Simulation summary

| formula | space group | system | theory | remark | result | expt. |
|---|---|---|---|---|---|---|
| AlN | - | constrained to the GaN lattice | PBE | - | lowest zone-center optical phonon frequency (negative if imaginary) 233.7 cm^-1; orientationally averaged electronic relative permittivity ε_r,∞ 4.796; long-wavelength refractive index n_∞ averaged over polarisation directions 2.190; extraordinary minus ordinary refractive index 0.059 | unstrained AlN (P63mc): electronic permittivity = 4.6, refractive index = 2.15 (infrared) |
| Ta3N5 | #63 | biaxial ε_∥ = -3%, (001) plane | PET-MAD-S 1.6+D3(BJ) (machine-learned potential) | - | average volume per atom 12.2 A^3/atom | unstrained Ta3N5 (Cmcm): volume = 12.82 Å³/atom (diffraction) |
| FeSbI | #31 | - | PBEsol | - | average volume per atom 21.2 A^3/atom | - |
| ScInGa2O6 | R3 | +1.5% biaxial strain in the (0001) plane | PBE | - | a-axis lattice constant 5.332 Å; c lattice constant 14.05 Å; calculated density 5.692 g/cc; mean NN distance 2.017 Å; minimum first-shell distance around Sc 2.084 Å; d_max from Sc to its first coordination shell 2.227 Å | - |
| Hf3Zr3N4O6 | Cm | - | PBE | doubtful | effective mass of electrons 0.91 m₀ | - |
| GeSi3C3Sn | #160 | - | vdW-DF-cx | - | formation energy from the elements 0.01 eV per atom | - |
| NbZrGe2O8 | #119 | - | MACE-MPA-0 (machine-learned potential) | - | lowest zone-center optical phonon frequency (negative if imaginary) 115.7 cm^-1 | - |
| β-Ag2Te | #14 | biaxial ε_∥ = -1.5%, (010) plane | r2SCAN | - | elastic strain energy 3.330 meV atom⁻¹; average of the two in-plane principal stresses (tension taken as positive) -1.564 GPa | - |
| ordered Ge1.5Si1.5N4 | #146 | under uniaxial strain of +1% in the [0001] direction | PBE | - | effective mass of electrons 0.33 m₀ | - |
| Mg2TiHfO6 | #146 | - | SevenNet-l3i5+D3(BJ) (machine-learned potential) | - | formation energy from the elements -3.14 eV per atom | - |
| AlTaO4 | P-4m2 | on the lattice of ScTaO4 | r2SCAN | - | calculated minimum direct band gap 3.146 eV | - |
| Ba2ZrTiO6 | #123 | - | HSE06 | - | calculated minimum direct band gap 3.735 eV | - |